Relaxed structures from a DFT study of interstitial W in MgAl2O4 (Fd-3m)

They can include metastable forms and reference structures, such as a clean host or a free molecule. Learned potentials proposed many of the starting structures, and made any amorphous part.

A periodic cell (Al24Mg12O48W, charge +5, atomic moments summing to 1 μB), relaxed in r2SCAN with forces of up to 0.17 eV/Å left:
85
Lattice="-8.0847 -4.0424 4.0424 -4.0424 4.0424 8.0847 -4.0424 8.0847 -4.0424" pbc="T T T"
Al -4.026 6.099 -2.035
O -6.076 6.246 -1.895
O -9.963 3.973 -0.082
O -4.193 6.262 -0.128
O -6.222 8.046 -0.087
Al -2.064 2.039 -0.037
Al -8.085 3.985 0.034
Al -6.009 6.035 -0.001
O -3.992 1.891 0.096
O -6.192 4.215 0.123
O -8.001 6.138 0.092
Mg -7.064 0.995 1.038
Mg -11.114 5.106 0.977
Mg -6.209 8.512 1.85
Al -1.963 0.065 1.917
O -10.222 1.915 1.893
O -2.208 1.911 1.883
Al -4.083 2.153 1.914
O -7.964 4.2 1.905
O -6.19 6.091 1.893
Al -10.118 0.018 2.041
O -4.004 0.107 2.028
Al -6.066 4.088 2.031
O -8.147 8.007 1.967
O -8.229 -0.093 2.144
Al -8.108 6.018 2.086
O -9.977 6.202 2.123
Mg -4.414 -1.875 2.185
O -5.978 2.181 2.15
O -12.272 3.983 2.15
O -4.179 3.984 2.152
Mg -9.099 3.032 3.006
Mg -4.941 6.948 3.163
O -10.081 -0.095 3.935
O -4.193 2.053 3.895
O -5.956 3.984 3.943
O -8.163 6.216 3.92
O -9.902 7.949 3.872
O -8.247 -1.883 3.95
Al -8.231 -0.008 4.03
W -4.198 0.11 4.016
Al -6.217 2.188 4.035
Al -12.017 4.094 4.009
Al -10.076 6.047 4.046
O -6.194 8.238 3.983
O -6.045 0.089 4.141
O -8.009 1.87 4.132
Al -4.034 4.059 4.09
O -11.992 5.985 4.146
Al -8.069 8.107 4.114
O -10.19 4.153 4.169
O -8.004 10.013 4.163
Mg -10.933 9.012 4.932
Mg -11.147 1.058 5.047
Mg -7.092 5.079 5.084
O -8.012 0.093 5.935
O -6.226 1.872 5.925
O -12.181 4.172 5.913
O -10.224 5.96 5.947
O -3.975 4.132 5.973
O -7.994 8.229 5.959
Al -6.195 -0.017 6.14
Al -8.145 2.007 6.055
Al -10.115 4.045 6.076
Al -12.087 6.159 6.064
O -10.02 2.132 6.197
O -8.204 3.894 6.152
O -5.979 6.212 6.16
O -13.97 6.271 6.202
O -12.188 8.157 6.198
Mg -5.086 3.012 7.047
Mg -9.162 -1.044 7.081
Mg -9.121 7.093 7.077
O -10.016 3.925 7.961
Al -8.125 4.067 7.989
O -12.196 6.196 7.972
Al -10.158 1.995 8.086
O -8.209 2.136 8.119
Al -14.136 6.146 8.115
O -10.24 0.087 8.202
O -6.243 4.149 8.178
O -11.999 1.865 8.263
O -10.269 1.882 10.008
Al -10.19 -0.011 10.111
Al -12.132 2.024 10.147

A periodic cell (Al24Mg12O48W, charge +4, atomic moments summing to 1.9 μB), relaxed in r2SCAN with forces of up to 0.48 eV/Å left:
85
Lattice="-8.0847 -4.0424 4.0424 -4.0424 4.0424 8.0847 -4.0424 8.0847 -4.0424" pbc="T T T"
Al -4.099 6.187 -2.144
O -5.996 6.226 -1.902
O -4.201 6.111 -0.17
O -10.066 3.961 -0.122
O -5.979 8.013 -0.106
Al -1.985 2.006 -0.017
Al -8.183 4.042 -0.019
W -4.181 4.17 -0.015
Al -6.235 6.196 -0.003
O -3.978 2.096 0.092
O -6.138 4.159 0.143
O -8.042 5.94 0.093
Mg -7.095 1.067 0.968
Mg -11.154 5.094 0.989
Mg -7.109 9.113 1.04
O -3.946 0.164 1.9
O -10.298 1.934 1.863
O -2.173 2.053 1.885
O -8.037 4.156 1.911
O -6.256 5.951 1.905
Al -2.046 0.043 2.024
O -4.175 3.957 2.043
Al -8.162 6.061 2.014
O -8.245 -0.066 2.124
Al -4.097 1.991 2.088
O -5.97 2.14 2.13
O -12.286 3.989 2.133
Al -6.193 4.039 2.072
O -10.047 6.185 2.147
O -8.238 7.952 2.115
Mg -5.089 -0.998 3.005
Mg -9.181 3.011 3.028
Mg -5.101 7.072 3.001
O -8.247 -1.839 3.898
O -10.187 -0.045 3.91
O -4.15 2.158 3.929
O -5.908 3.898 3.88
O -10.05 7.978 3.908
Al -8.038 0.052 3.996
Al -6.071 2.008 4.036
Al -10.186 6.047 4.031
Al -8.147 8.133 3.963
O -7.986 1.946 4.142
Al -12.143 4.048 4.072
O -10.263 4.139 4.149
Al -4.062 4.064 4.082
O -8.245 6.194 4.07
O -6.251 8.213 4.114
O -8.046 10.01 4.109
O -6.194 0.113 4.165
O -12.03 5.908 4.202
Mg -6.941 4.977 4.912
Mg -11.126 9.094 5.073
O -8.165 0.137 5.911
Mg -10.325 0.435 5.851
O -6.218 1.923 5.942
O -3.965 4.191 5.94
O -10.289 5.937 5.95
O -12.077 4.141 5.959
O -8.034 8.222 5.989
Al -6.103 0.01 6.067
Al -8.078 2.114 6.056
Al -10.208 4.043 6.056
Al -12.152 6.075 6.09
O -14.079 6.22 6.144
O -9.959 2.231 6.193
O -8.185 4.124 6.189
O -6.097 6.231 6.166
Mg -8.481 6.262 6.223
O -12.287 7.997 6.164
Mg -5.105 3.068 7.053
Mg -9.015 -1.12 7.191
O -10.259 0.161 8.02
O -8.179 2.169 7.964
O -9.99 3.978 7.989
Al -14.198 6.099 8.039
O -12.299 6.206 7.974
Al -10.119 2.105 8.102
Al -8.111 4.01 8.11
O -12.068 1.934 8.192
O -6.217 4.222 8.196
O -10.242 1.923 9.964
Al -14.123 4.114 9.996
Al -10.132 0.027 10.116
Al -12.138 2.059 10.074

A periodic cell (Al24Mg12O48W, charge +3, atomic moments summing to 2.8 μB), relaxed in r2SCAN with forces of up to 0.26 eV/Å left:
85
Lattice="-8.0847 -4.0424 4.0424 -4.0424 4.0424 8.0847 -4.0424 8.0847 -4.0424" pbc="T T T"
Al -4.061 6.015 -1.992
Al -6.045 8.022 -2.007
O -5.949 6.132 -1.906
Mg -9.713 6.231 -0.218
Al -8.005 4.027 -0.062
O -9.983 4.083 -0.146
O -4.129 6.14 -0.098
O -5.948 7.94 -0.104
Al -1.95 1.987 -0.032
Al -6.043 6.047 -0.001
O -3.831 1.901 0.058
O -6.125 4.131 0.12
O -7.909 5.888 0.167
Mg -7.065 9.055 0.982
Mg -11.259 4.909 1.116
Mg -7.843 1.819 1.641
O -3.88 0.14 1.816
W -5.934 -0.013 1.908
O -10.026 1.893 1.904
O -2.022 1.878 1.87
O -7.915 3.967 1.915
O -6.145 5.931 1.945
Al -3.888 2.064 1.967
Al -5.976 4.078 1.999
Al -8.015 6.053 2.045
O -9.97 6.161 1.964
O -8.08 -0.123 2.104
O -5.888 2.076 2.106
O -4.09 3.914 2.089
O -8.179 7.968 2.14
Al -10.061 8.096 2.054
O -12.246 3.836 2.2
Mg -5.003 7.082 3.044
Mg -9.179 3.145 3.191
O -8.035 -1.924 3.882
O -9.924 -0.143 3.893
O -4.086 2.123 3.88
O -5.891 3.922 3.892
O -8.212 6.137 3.902
O -9.984 7.954 3.916
O -7.903 1.894 4.011
Al -3.977 4.024 3.994
Al -8.064 8.071 4.042
Al -8.089 -0.015 4.067
O -6.125 0.092 4.058
Al -5.96 2.065 4.068
Al -12.15 4.027 4.087
O -12.011 5.957 4.145
Al -10.116 6.079 4.081
O -10.263 4.215 4.18
O -6.161 8.169 4.156
O -7.926 10.004 4.19
Mg -11.073 0.987 5.007
Mg -7.022 5.063 4.998
Mg -11.111 9.094 5.047
O -7.915 0.115 5.903
O -6.12 1.895 5.902
O -3.875 4.134 5.906
Al -8.032 2.027 6.011
O -12.003 4.155 5.968
O -10.202 5.965 5.969
Al -14.108 8.02 5.996
Al -6.079 8.046 6.038
O -7.941 8.183 5.962
O -9.935 2.134 6.085
O -8.143 3.926 6.089
Al -10.1 4.076 6.065
Al -12.107 6.049 6.059
O -5.882 6.161 6.14
O -12.231 7.967 6.142
O -14.053 6.166 6.164
Mg -9.033 -1.015 7.048
Mg -4.977 2.992 7.041
Mg -9.07 7.043 7.09
Al -10.034 1.949 7.949
O -8.123 2.111 7.893
O -9.882 3.874 7.944
O -12.274 6.209 7.925
Al -7.936 4.027 7.956
Al -14.153 6.045 8.035
O -11.944 1.884 8.148
O -10.157 0.1 8.152
O -6.068 4.129 8.163
Al -12.133 1.949 10.021
O -10.171 1.934 9.951

A periodic cell (Al24Mg12O48W, charge +1, atomic moments summing to 0.9 μB), relaxed in r2SCAN with forces of up to 0.43 eV/Å left:
85
Lattice="-8.0847 -4.0424 4.0424 -4.0424 4.0424 8.0847 -4.0424 8.0847 -4.0424" pbc="T T T"
Al -4.052 6.052 -2.001
Al -6.065 8.1 -1.996
O -5.971 6.189 -1.906
O -10.027 3.886 -0.131
Al -6.09 5.995 -0.06
O -4.177 6.159 -0.122
Al -8.137 4.007 -0.045
O -6.259 4.096 0.022
O -5.96 7.947 0.022
O -3.89 1.914 0.11
Al -2.008 2.059 0.069
O -8.009 5.927 0.083
Mg -7.251 9.139 0.838
Mg -11.108 5.025 1.035
O -8.069 4.096 1.835
O -6.266 5.885 1.827
O -3.906 0.112 1.944
O -10.24 1.914 1.939
Al -4.112 2.001 1.94
Al -6.223 3.817 1.869
O -4.351 3.908 1.936
O -2.165 1.933 1.987
O -6.042 1.99 2.049
Al -8.152 5.996 2.001
Al -10.089 8.098 2.027
Al -10.114 0.011 2.098
O -9.998 6.188 2.121
O -8.068 7.948 2.131
O -12.258 3.941 2.165
O -8.234 -0.027 2.304
Mg -5.804 7.893 2.29
Mg -5.058 -0.996 3.033
Mg -9.089 2.991 3.058
W -4.787 5.741 3.299
O -6.145 3.905 3.745
O -4.256 2.13 3.834
O -8.213 6.158 3.914
O -9.969 7.984 3.918
O -8.179 -1.893 4.022
O -10.021 -0.088 4.041
Al -6.15 1.997 3.976
Al -12.078 4.02 4.04
Al -10.093 6.052 4.04
Al -8.11 0.025 4.132
O -10.193 4.138 4.149
O -11.995 5.943 4.143
Al -8.095 8.061 4.098
O -6.149 0.112 4.185
O -7.98 1.912 4.199
Al -3.889 3.802 4.222
O -6.197 8.189 4.182
O -7.99 9.983 4.183
Mg -6.992 5.118 5.031
Mg -11.143 1.076 5.138
Mg -11.098 9.066 5.07
O -6.103 1.93 5.925
O -11.996 4.144 5.937
O -10.196 5.958 5.936
O -7.932 0.142 6.007
O -3.894 4.122 6.016
Al -12.086 6.048 6.047
O -7.986 8.18 5.983
Al -8.023 2.059 6.082
Al -10.037 4.053 6.064
O -14.075 6.01 6.144
O -12.268 7.929 6.148
Al -14.123 8.091 6.099
O -9.901 2.156 6.207
O -8.09 3.954 6.154
O -5.926 6.199 6.273
Mg -9.046 -1.006 7.074
Mg -5.064 3.031 7.136
Mg -9.077 7.033 7.088
O -9.827 4.017 7.942
O -12.275 6.134 7.943
O -8.111 2.149 7.999
Al -9.992 2.099 8.117
Al -8.002 4.07 8.065
Al -14.171 6.048 8.136
O -10.17 0.085 8.244
O -6.128 4.184 8.245
O -11.769 2.687 8.445
Mg -11.228 4.843 8.989
O -10.179 1.88 10.042
Al -12.103 2.102 10.225

A periodic cell (Al24Mg12O48W), relaxed in r2SCAN with forces of up to 0.27 eV/Å left:
85
Lattice="-8.0847 -4.0424 4.0424 -4.0424 4.0424 8.0847 -4.0424 8.0847 -4.0424" pbc="T T T"
Al -3.979 6.122 -2.002
O -5.931 6.228 -1.997
O -4.187 6.194 -0.16
O -5.973 7.994 -0.175
O -10.01 3.967 -0.146
Al -8.057 4.056 -0.082
Al -6.058 6.048 -0.109
Al -2.042 2.074 -0.017
O -6.155 4.132 -0.044
O -7.977 5.976 0.018
O -3.951 1.904 0.106
Mg -7.129 1.051 0.975
Mg -11.124 5.079 0.957
Mg -7.055 9.115 0.967
O -6.111 5.916 1.708
O -7.945 4.16 1.772
O -3.931 0.103 1.877
O -2.136 1.905 1.862
Al -6.052 4.055 1.898
Al -8.051 6.067 1.933
O -10.052 6.35 1.948
Al -2.014 0.022 1.987
Al -10.08 0.079 2.043
O -10.165 2.023 1.97
Al -4.059 2.027 1.98
O -8.177 -0.077 2.148
O -5.964 2.147 2.062
O -4.142 3.925 2.08
O -12.223 3.989 2.121
O -8.195 8.043 2.108
Mg -5.09 -0.983 3.001
Mg -9.052 3.2 3.079
Mg -5.311 6.961 3.126
Al -10.408 6.405 3.742
O -7.367 6.356 3.706
O -10.073 8.208 3.781
O -8.203 -1.87 3.937
O -9.997 -0.075 3.95
Al -6.101 2.07 3.937
O -4.157 2.128 3.879
O -5.941 3.932 3.854
Al -8.101 0.04 4.029
Al -4.063 4.038 3.981
O -6.172 0.204 4.096
O -8.006 1.927 4.144
Al -12.169 4.014 4.079
O -12.097 5.977 4.131
Al -8.024 8.108 4.092
O -6.078 8.342 4.228
O -7.901 9.997 4.209
O -10.327 3.912 4.369
W -8.565 5.39 4.698
Mg -11.167 1.051 4.997
Mg -11.158 9.154 5.07
Mg -6.371 4.394 5.703
O -7.975 0.154 5.94
Al -6.019 0.162 5.945
O -6.202 2.098 5.89
O -12.243 4.103 6.005
O -4.098 4.148 5.952
O -7.918 8.302 6
Al -8.183 2.013 6.054
Al -12.177 6.02 6.097
O -12.255 7.955 6.114
Al -10.394 3.896 6.212
O -8.293 3.884 6.223
O -10.324 5.744 6.174
O -14.083 6.198 6.179
O -5.929 6.221 6.195
O -10.08 2.041 6.256
Mg -9.05 7.012 6.928
Mg -9.181 -0.96 7.02
Mg -4.976 2.898 7.19
O -8.248 2.128 7.984
O -12.262 6.225 7.962
Al -10.155 1.978 8.132
O -10.076 3.854 8.064
Al -8.166 4.044 8.102
O -6.195 4.162 8.052
Al -14.108 6.121 8.142
O -10.272 0.082 8.223
O -12.064 1.896 8.207
O -10.26 1.871 10.023
Al -10.143 -0.023 10.107
Al -12.14 2.068 10.113

A periodic cell (Al24Mg12O48W, atomic moments summing to 1.7 μB), relaxed in r2SCAN with forces of up to 0.35 eV/Å left:
85
Lattice="-8.0847 -4.0424 4.0424 -4.0424 4.0424 8.0847 -4.0424 8.0847 -4.0424" pbc="T T T"
Al -3.99 6.111 -2.01
O -5.928 6.227 -1.993
O -4.183 6.189 -0.164
O -5.973 7.998 -0.178
O -10.014 3.969 -0.14
Al -8.075 4.066 -0.058
Al -6.058 6.06 -0.108
Al -2.037 2.068 -0.016
O -6.174 4.14 -0.019
O -7.97 5.981 0.012
O -3.948 1.894 0.093
Mg -7.127 1.043 0.973
Mg -11.123 5.082 0.957
Mg -7.04 9.124 0.961
O -6.096 5.923 1.703
O -7.971 4.198 1.813
O -3.929 0.103 1.88
O -2.137 1.905 1.861
Al -6.053 4.064 1.912
Al -8.013 6.114 1.937
O -10.028 6.353 1.919
Al -2.01 0.023 1.986
Al -10.084 0.067 2.04
O -10.176 2.009 1.967
Al -4.057 2.025 1.971
O -5.965 2.15 2.049
O -8.173 -0.08 2.146
O -4.128 3.92 2.068
O -12.215 3.989 2.123
O -8.181 8.055 2.096
Mg -5.086 -0.985 2.999
Mg -9.059 3.154 3.082
Mg -5.323 6.941 3.146
O -7.334 6.336 3.711
Al -10.451 6.496 3.684
O -5.917 3.922 3.825
O -10.065 8.267 3.763
O -8.199 -1.872 3.934
O -9.995 -0.079 3.948
Al -6.093 2.069 3.923
O -4.148 2.125 3.87
Al -8.097 0.033 4.025
Al -4.051 4.034 3.972
O -6.167 0.206 4.082
O -8 1.919 4.149
Al -12.18 4.017 4.077
O -12.106 5.985 4.138
Al -8.004 8.097 4.064
O -6.073 8.342 4.228
O -7.908 10.01 4.2
O -10.339 3.9 4.373
W -8.692 5.39 4.73
Mg -11.161 1.049 4.992
Mg -11.155 9.155 5.086
Mg -6.403 4.449 5.612
O -7.963 0.142 5.94
Al -6 0.179 5.923
O -6.193 2.095 5.864
O -4.092 4.15 5.943
O -12.251 4.094 6.008
O -7.932 8.282 5.986
Al -8.164 2.002 6.065
Al -12.188 6.016 6.112
O -12.248 7.95 6.128
Al -10.416 3.87 6.233
O -10.346 5.716 6.24
O -14.084 6.202 6.183
O -5.928 6.225 6.201
O -10.07 2.032 6.259
O -8.253 3.855 6.256
Mg -9.191 -0.957 7.01
Mg -9.077 7.031 6.965
Mg -4.995 2.911 7.176
O -8.245 2.108 7.996
O -12.27 6.23 7.984
Al -10.142 1.964 8.143
O -10.071 3.835 8.071
Al -8.152 4.026 8.111
O -6.189 4.162 8.081
Al -14.119 6.119 8.138
O -10.265 0.074 8.228
O -12.05 1.894 8.205
O -10.256 1.865 10.03
Al -10.142 -0.024 10.114
Al -12.138 2.065 10.111

A periodic cell (Al24Mg12O48W, charge -1, atomic moments summing to 0.8 μB), relaxed in r2SCAN with forces of up to 0.24 eV/Å left:
85
Lattice="-8.0847 -4.0424 4.0424 -4.0424 4.0424 8.0847 -4.0424 8.0847 -4.0424" pbc="T T T"
Al -4.103 5.995 -1.99
Al -6.098 8.04 -2.011
Al -2.32 3.877 -1.861
O -6.012 6.172 -1.904
O -10.191 4.227 -0.333
O -4.206 6.187 -0.118
O -5.982 7.976 -0.137
O -3.949 1.875 0.125
Al -2.03 1.968 0.05
Al -8.059 3.939 0.098
Al -6.067 6.087 0.052
O -6.112 4.271 0.197
O -7.954 5.92 0.162
Mg -11.166 5.095 1.046
Mg -7.111 9.074 0.952
Mg -6.452 0.611 1.353
O -4.042 0.093 1.899
O -2.143 1.858 1.94
Al -4.019 2.053 2.041
O -7.91 4.232 2.007
O -6.143 6.046 1.969
Al -8.047 6.083 2.046
O -12.257 3.886 2.089
O -4.114 3.96 2.137
Al -6.031 4.109 2.058
O -9.987 6.191 2.083
O -8.182 7.993 2.147
O -8.153 -0.169 2.182
O -10.353 1.669 2.183
O -5.873 2.19 2.212
Mg -9.059 2.944 2.904
Mg -5.017 -1.126 3.1
Mg -5.03 7.216 3.08
O -8.224 -1.923 3.947
O -4.132 2.166 3.936
O -8.248 6.166 3.905
O -10.025 7.96 3.887
O -10.038 -0.205 4.014
Al -8.102 -0.02 4.043
Al -6.044 2.046 4.046
Al -12.111 4.02 3.981
O -5.929 3.963 3.957
O -10.197 4.096 4.013
Al -4.042 4.08 4.02
Al -10.124 6.022 3.971
O -6.144 0.097 4.107
O -7.954 1.882 4.137
O -12.029 5.921 4.105
Al -8.134 8.037 4.09
O -8.074 10.003 4.131
O -6.306 7.91 4.389
Mg -11.149 1.037 4.999
Mg -7.09 5.098 4.996
Mg -11.104 9.047 5.055
O -11.962 4.064 5.824
O -10.178 5.87 5.787
O -7.961 0.078 5.926
O -6.152 1.89 5.919
Al -10.063 4.011 5.932
O -3.957 4.214 5.9
O -14.207 6.388 5.888
Al -6.049 -0.008 6.043
Al -8.062 1.996 6.017
O -8.22 8.114 6.022
O -9.954 2.104 6.076
O -8.129 3.898 6.107
Al -12.138 5.964 6.115
O -12.203 7.923 6.221
O -6 6.088 6.261
Mg -5.12 3.084 7.007
Mg -9.1 -1.022 7.067
Mg -9.376 6.914 7.204
Al -14.488 6.479 7.674
O -9.896 3.855 7.836
O -8.142 2.081 7.918
Al -10.103 2.04 7.96
Al -8.05 3.996 8.017
O -11.157 6.126 7.998
O -10.191 0.195 8.102
O -12.016 1.932 8.158
O -6.191 4.117 8.224
W -12.77 5.425 8.718
O -10.192 2.034 9.878
Al -10.05 0.157 9.954
Al -12.164 2.027 10.085

A periodic cell (Al24Mg12O48W, charge -2), relaxed in r2SCAN with forces of up to 0.41 eV/Å left:
85
Lattice="-8.0847 -4.0424 4.0424 -4.0424 4.0424 8.0847 -4.0424 8.0847 -4.0424" pbc="T T T"
Al -4.064 5.981 -2.037
O -6.009 6.1 -1.966
Al -6.083 8.042 -2.04
O -4.229 5.916 -0.186
O -6.02 7.907 -0.19
O -10.007 3.919 -0.079
Al -1.946 2.015 -0.012
Al -8.108 3.999 0.013
Al -6.08 5.981 -0.02
O -6.208 4.066 0.132
O -7.982 5.904 0.096
O -3.758 2.348 0.274
Mg -3.311 4.338 0.728
Mg -7.018 9.058 1.021
Mg -7.116 1.113 1.081
Mg -11.108 5.016 1.067
O -3.894 0.108 1.926
O -10.214 1.867 1.871
O -8.022 4.097 1.938
O -6.214 5.909 1.915
O -2.086 1.865 1.957
Al -8.097 6.034 2.006
O -8.116 -0.166 2.06
Al -4.057 2.013 2.09
O -12.318 3.865 2.067
Al -6.122 4 2.094
O -9.967 6.203 2.067
O -8.165 7.961 2.121
O -5.959 2.124 2.205
O -4.284 3.887 2.287
Mg -5.039 -1.061 2.977
Mg -4.932 7.028 2.955
Mg -9.178 2.985 3.155
O -9.834 -0.151 3.802
O -10.478 4.289 3.808
O -8.125 -1.963 3.923
Al -12.296 4.317 3.875
O -8.235 6.144 3.901
O -9.982 7.99 3.892
Al -7.988 -0.056 3.976
O -7.899 1.807 4.028
O -4.162 2.076 3.999
O -6.022 3.875 4.009
Al -10.176 6.103 3.964
O -12.124 6.165 4.046
Al -8.073 8.041 4.022
O -6.08 0.075 4.111
Al -6.066 1.986 4.069
Al -4.11 3.98 4.137
O -6.15 8.139 4.108
O -7.99 9.947 4.147
Mg -6.995 5.16 5.006
Mg -11.186 9.043 4.984
W -10.764 2.672 5.407
O -12.367 4.288 5.693
O -7.844 0.023 5.863
Al -8.308 1.907 5.92
O -6.221 1.903 5.945
O -10.3 6.045 5.862
O -7.956 8.107 5.923
Al -6.026 0.008 6.018
O -3.973 4.117 6.048
Al -12.204 6.101 5.994
O -10.051 0.945 6.127
O -14.103 6.202 6.204
O -5.88 6.169 6.172
O -12.276 7.989 6.188
Al -9.715 4.37 6.444
O -7.95 4.48 6.441
Mg -9.237 -0.775 6.931
Mg -5.11 2.982 7.089
Mg -9.113 6.985 7.066
Al -10.251 1.894 7.861
O -8.276 2.126 7.898
O -12.269 6.144 7.934
Al -14.164 6.033 8.073
Al -7.999 3.981 8.164
O -6.155 4.152 8.236
O -9.701 4.546 8.198
O -10.308 0.016 8.327
O -12.148 1.797 8.273
O -10.224 1.904 9.945
Al -14.076 4.002 10.049
Al -10.153 0.006 10.144
Al -12.101 1.986 10.103

A periodic cell (Al24Mg12O48W, charge -2, atomic moments summing to 1.6 μB), relaxed in r2SCAN with forces of up to 0.26 eV/Å left:
85
Lattice="-8.0847 -4.0424 4.0424 -4.0424 4.0424 8.0847 -4.0424 8.0847 -4.0424" pbc="T T T"
Al -4.065 5.992 -2.037
O -6.014 6.109 -1.97
O -4.229 5.976 -0.184
O -6.027 7.919 -0.194
O -10.004 3.914 -0.075
Al -1.957 2.024 -0.009
Al -8.105 4.001 0.01
Al -6.081 5.993 -0.02
O -6.205 4.084 0.129
O -7.98 5.907 0.092
O -3.753 2.372 0.28
Mg -3.265 4.406 0.775
Mg -7.024 9.061 1.023
Mg -7.112 1.104 1.079
Mg -11.106 5.018 1.062
O -3.896 0.111 1.919
O -10.211 1.87 1.872
O -8.013 4.096 1.931
O -6.215 5.913 1.918
O -8.12 -0.179 2.047
Al -2.048 -0.033 1.996
O -2.084 1.871 1.96
Al -8.093 6.029 2.007
Al -4.054 2.022 2.079
O -12.322 3.876 2.06
Al -6.111 4.002 2.088
O -9.958 6.192 2.07
O -8.16 7.956 2.124
O -5.954 2.129 2.193
O -4.27 3.891 2.299
Mg -5.036 -1.073 2.955
Mg -4.957 7.011 2.984
Mg -9.147 2.969 3.131
O -9.822 -0.147 3.815
O -10.463 4.265 3.803
O -8.13 -1.976 3.916
Al -12.304 4.311 3.866
O -8.234 6.145 3.906
O -9.989 7.987 3.886
Al -7.973 -0.083 3.961
O -7.885 1.769 3.998
O -4.169 2.065 3.995
O -6.036 3.861 4.004
Al -10.172 6.095 3.959
Al -8.078 8.044 4.025
O -6.065 0.058 4.098
Al -6.064 1.97 4.055
O -12.12 6.149 4.051
O -6.156 8.138 4.117
O -7.994 9.949 4.149
Al -4.126 3.955 4.152
Mg -6.994 5.153 5.008
Mg -11.194 9.051 4.977
W -10.773 2.744 5.407
O -12.368 4.265 5.708
O -7.824 -0.011 5.846
Al -8.312 1.865 5.889
O -6.228 1.886 5.935
O -10.3 6.083 5.861
O -7.959 8.124 5.926
Al -6.015 -0.004 6.005
Al -12.208 6.094 5.998
O -3.986 4.099 6.064
O -9.983 0.973 6.189
O -14.1 6.191 6.213
O -5.892 6.174 6.177
O -12.283 7.985 6.182
Al -9.713 4.437 6.439
O -7.959 4.516 6.452
Mg -9.231 -0.772 6.938
Mg -5.131 2.97 7.091
Mg -9.099 7.021 7.081
Al -10.283 1.857 7.86
O -8.29 2.132 7.883
O -12.265 6.145 7.935
Al -14.164 6.029 8.077
Al -8.002 3.974 8.16
O -6.161 4.155 8.235
O -9.69 4.577 8.185
O -10.325 -0.013 8.346
O -12.179 1.763 8.286
O -10.235 1.887 9.939
Al -12.115 1.97 10.105
Al -14.082 4.004 10.061
Al -10.165 -0.006 10.156

A periodic cell (Al24Mg12O48W, charge +2, atomic moments summing to 1.9 μB), relaxed in r2SCAN with forces of up to 0.33 eV/Å left:
85
Lattice="-8.0847 -4.0424 4.0424 -4.0424 4.0424 8.0847 -4.0424 8.0847 -4.0424" pbc="T T T"
Al -4.046 6.024 -2.002
Al -6.052 8.033 -2.014
O -5.938 6.133 -1.909
O -9.97 4.086 -0.153
Al -8.005 4.027 -0.061
O -4.118 6.142 -0.106
O -5.936 7.94 -0.105
Al -1.961 1.988 -0.025
Al -6.03 6.043 -0.003
O -3.84 1.908 0.059
O -6.115 4.125 0.119
O -7.888 5.88 0.171
Mg -7.061 9.054 0.98
Mg -11.228 4.934 1.1
Mg -7.745 1.748 1.573
O -3.864 0.167 1.813
W -5.971 -0.017 1.949
O -10.044 1.896 1.889
O -2.028 1.886 1.875
O -7.912 3.968 1.905
O -6.135 5.924 1.941
Al -3.909 2.057 1.983
Al -5.97 4.062 2.013
Al -8.01 6.043 2.043
O -9.954 6.159 1.978
Al -10.065 8.097 2.041
O -8.151 -0.152 2.127
O -4.081 3.923 2.102
O -8.17 7.964 2.137
O -5.853 2.135 2.16
O -12.235 3.851 2.183
Mg -5.004 7.085 3.038
Mg -9.166 3.121 3.163
Mg -5.596 -1.778 3.722
O -8.057 -1.928 3.895
O -9.944 -0.142 3.906
O -4.081 2.131 3.906
O -5.893 3.933 3.915
O -8.202 6.135 3.903
O -9.976 7.953 3.915
O -7.919 1.897 4.035
Al -3.985 4.027 4.004
Al -8.058 8.069 4.035
Al -8.097 -0.016 4.074
O -6.151 0.122 4.129
Al -5.965 2.065 4.078
Al -12.138 4.028 4.072
O -12.002 5.955 4.137
Al -10.105 6.073 4.065
O -6.16 8.175 4.147
O -10.248 4.204 4.17
O -7.926 10.002 4.179
Mg -11.074 0.988 5.017
Mg -7.029 5.055 5.011
Mg -11.104 9.097 5.043
O -7.929 0.112 5.92
O -6.131 1.905 5.924
O -3.897 4.122 5.912
Al -8.04 2.025 6.023
O -12.003 4.156 5.955
O -10.199 5.964 5.956
Al -12.106 6.053 6.048
Al -14.121 8.035 5.989
Al -6.064 8.042 6.042
O -7.938 8.186 5.953
O -9.941 2.126 6.09
O -8.148 3.923 6.099
Al -10.094 4.065 6.073
O -12.228 7.971 6.135
O -14.049 6.172 6.154
O -5.904 6.15 6.15
Mg -9.041 -1.017 7.05
Mg -4.99 2.998 7.048
Mg -9.064 7.041 7.082
O -8.124 2.102 7.902
O -9.878 3.845 7.926
O -12.279 6.216 7.907
Al -10.048 1.955 7.971
Al -7.962 4.026 7.983
Al -14.151 6.053 8.029
O -10.168 0.089 8.143
O -11.971 1.881 8.142
O -6.078 4.131 8.166
O -10.225 1.876 9.914
Al -12.143 1.948 10.025
